DFT results

Q: What does LDA give for In₆Ga₆Te₂SSe₉ (P31m, No. 157) (remark: doubtful: it includes the strain energy of another functional's geometry)?
A: The formation energy from the elements is -0.46 eV per atom.

Task: estimate the PET-MAD-S 1.6 (machine-learned potential) result for SnSi₅C₆ (P3m1, No. 156).
Answer: formation energy from the elements -0.06 eV per atom

Q: What does SevenNet-l3i5 (machine-learned potential) give for the tantalum niobium nitride TaNbN₂ (P6̄m2, No. 187)?
A: The formation energy from the elements is -1.15 eV per atom.

Task: estimate the PET-OMat-S (machine-learned potential) result for PbGeCTe (P3m1, No. 156) (remark: doubtful: it includes the strain energy of another functional's geometry).
Answer: formation energy from the elements 0.35 eV per atom

Task: estimate the PBEsol result for ZrTiNbN3 (P3m1).
Answer: formation energy from the elements -1.66 eV per atom

Q: What does PET-OMAD-S (machine-learned potential) give for the titanium molybdenum silicide Ti₃MoSi₄ (Pm, No. 6)?
A: The formation energy from the elements is -0.74 eV per atom.

Task: estimate the optB88-vdW result for Ga₄Al₂SbAs₅ (Cm, No. 8) (remark: doubtful: it includes the strain energy of another functional's geometry).
Answer: formation energy from the elements -0.37 eV per atom

Task: estimate the LDA result for the tin molybdenum sulfide SnMoS₄ (Pmmn, No. 59) (remark: doubtful: it includes the strain energy of another functional's geometry).
Answer: formation energy from the elements -0.49 eV per atom

Q: What does PBEsol give for the strontium zirconium ruthenium oxide Sr₂ZrRuO₆ (I4/m, No. 87)?
A: The formation energy from the elements is -2.67 eV per atom.

Task: estimate the rSCAN result for NaLiTaNbO₆ (R3, No. 146) (remark: doubtful: it includes the strain energy of another functional's geometry).
Answer: formation energy from the elements -2.84 eV per atom

In experiments on La2Zr2O7 (Fd-3m), the formation enthalpy is -4102 kJ/mol (powder, 298 K, high-temperature oxide melt drop solution calorimetry).
Task: estimate the revPBE result for lanthanum zirconate pyrochlore (remark: doubtful: it includes the strain energy of another functional's geometry).
Answer: formation energy from the elements -3.52 eV per atom

Task: estimate the PBE result for TeSe (P4/mmm, No. 123).
Answer: formation energy from the elements 0.10 eV per atom